Q: What does GW (G₀W₀@PBEsol) give for Ca2B2SiO7 [#113] (-1% strain applied along the [100] axis)?
A: The calculated minimum direct band gap is 8.486 eV.

Task: estimate the HSE06 hybrid DFT result for MgCdHg2S4 [#156] (using the MgCdHg2Se4 cell parameters).
Answer: calculated minimum direct band gap 0.854 eV

Q: What does rVV10 give for C22H14N2 [#14] (at 4.5 GPa)?
A: The calculated minimum direct band gap is 1.859 eV.

Q: What does GW (G₀W₀@PBE) give for an atomically thin sheet of SnInBiTe4 (+2% uniaxial strain along the shortest lattice vector)?
A: The calculated minimum direct band gap is 1.092 eV.

Q: What does HSE06 hybrid DFT give for normal spinel magnesium orthostannate?
A: The calculated minimum direct band gap is 3.749 eV and the direction-averaged hole mass mh (harmonic mean) is 0.838 m₀.

Task: estimate the PBEsol0 result for C36H32O4 [#2].
Answer: calculated minimum direct band gap 4.995 eV

Task: estimate the HSE06 hybrid DFT result for TiSn3S7Se [R3m] (-1% uniaxial strain along [0001]).
Answer: calculated minimum direct band gap 1.343 eV, E_strained − E_unstrained 0.660 meV per atom and longitudinal stress in uniaxial tension (+) or compression (−) -0.827 GPa

Q: What does HSE06 hybrid DFT give for Sr2HgAsSb [#36] (-0.5% biaxial strain parallel to (001))?
A: The calculated minimum direct band gap is 0.471 eV, the E_strained − E_unstrained is 0.109 meV per atom and the average in-plane stress (tensile positive) is -0.450 GPa.

Q: What does DFT (PBEsol) give for chalcopyrite AgInS2 [I-42d] (+2.25% biaxial strain in the (001) plane, other dimensions held)?
A: The calculated minimum direct band gap is 0.196 eV.
As measured, unstrained AgInS2 (chalcopyrite, I-42d) has a band gap of 1.87 eV (direct).

Q: What does HSE06 hybrid DFT give for orthorhombic AgCNS [Pnnm] (+3% biaxial strain in the (001) plane)?
A: The calculated minimum direct band gap is 3.485 eV.

Task: estimate the HSE06 hybrid DFT result for In2W3O12 [Pbcn].
Answer: calculated minimum direct band gap 6.184 eV

Q: What does r2SCAN meta-GGA give for CdPbSeTe [#129] (at 1 GPa)?
A: The calculated minimum direct band gap is 1.313 eV.

Q: What does PBEsol+D3(BJ) give for C8H6N2O2S4 [#2]?
A: The calculated minimum direct band gap is 1.159 eV.

Q: What does HSE06 hybrid DFT give for Ba4AsCl5 [#71] (using the Ba4AsBr5 cell parameters)?
A: The calculated minimum direct band gap is 2.428 eV.

Q: What does DD-RSH-CAM give for carbon dioxide [#62] (at 1 GPa)?
A: The calculated minimum direct band gap is 12.39 eV.

Q: What does r2SCAN+rVV10 give for 15R-zinc sulphide [#160] (shear strain of +0.75% between the [1-100] and [11-20] directions)?
A: The calculated minimum direct band gap is 2.705 eV.
As measured, unstrained ZnS (sphalerite, F-43m) has a band gap of 3.6 eV (at Γ).

Q: What does HSE06 hybrid DFT give for AlBNP [#12] (at 10 GPa)?
A: The calculated minimum direct band gap is 2.322 eV and the direction-averaged hole mass mh (harmonic mean) is 0.542 m₀.

Task: estimate the HSE06+D3(BJ) result for C2H7ClN4O5 [#14] (at 2 GPa).
Answer: calculated minimum direct band gap 6.658 eV

Task: estimate the HSE06 hybrid DFT result for Mg3Nb6O11 [#164] (+0.75% biaxial strain parallel to (10-10)).
Answer: calculated minimum direct band gap 1.698 eV, E_strained − E_unstrained 1.356 meV per atom and average in-plane stress (tensile positive) 2.772 GPa

Task: estimate the HSE06 hybrid DFT result for K4NiPdS4 [#12].
Answer: calculated minimum direct band gap 2.822 eV

Q: What does optB86b-vdW give for cristobalite-type germania [#92]?
A: The calculated minimum direct band gap is 3.242 eV.
When GeO2 (rutile, P42/mnm) is measured, the band gap is 4.68 eV.

Task: estimate the GW (G₀W₀@PBEsol) result for Al7PAs2Sb4 [#160] (at 2 GPa).
Answer: calculated minimum direct band gap 1.206 eV

Task: estimate the TASK result for α-molybdenum ditelluride (shear strain of +4.5% between the [1-100] and [0001] directions).
Answer: calculated minimum direct band gap 1.146 eV
In experiments on unstrained MoTe2 (P63/mmc), the smallest direct gap is 1.03 eV (room-temperature photoluminescence).

Task: estimate the rVV10 result for C4H8N2O4 [#12] (at 8 GPa).
Answer: calculated minimum direct band gap 2.914 eV

Task: estimate the r2SCAN+rVV10 result for C4H8N2S2 [C2/c] (at 4 GPa).
Answer: calculated minimum direct band gap 3.933 eV

Task: estimate the HSE06+D3(BJ) result for WMoS2Te2 [#160].
Answer: calculated minimum direct band gap 1.725 eV

Task: estimate the HSE06+D3 result for AgTaI6 [C2/m] (on the lattice of NaTaI6).
Answer: calculated minimum direct band gap 1.085 eV

Task: estimate the r2SCAN meta-GGA result for C4H7I2NTe2 [#9].
Answer: calculated minimum direct band gap 2.044 eV

Task: estimate the LAK result for magnesium aluminum oxide [#160] (-3.6% uniaxial deformation along [11-20], cell otherwise fixed).
Answer: calculated minimum direct band gap 6.051 eV

Q: What does HSE06 hybrid DFT give for Hf3Sn2O10 [#166]?
A: The calculated minimum direct band gap is 4.554 eV.

Task: estimate the HSE06 hybrid DFT result for Fr3Rb2AgSbP [#160].
Answer: calculated minimum direct band gap 1.500 eV

Q: What does GW (G₀W₀@PBE) give for calcium hydride fluoride [#59]?
A: The calculated minimum direct band gap is 5.161 eV and the median of the energy distribution of optical transitions is 12.18 eV.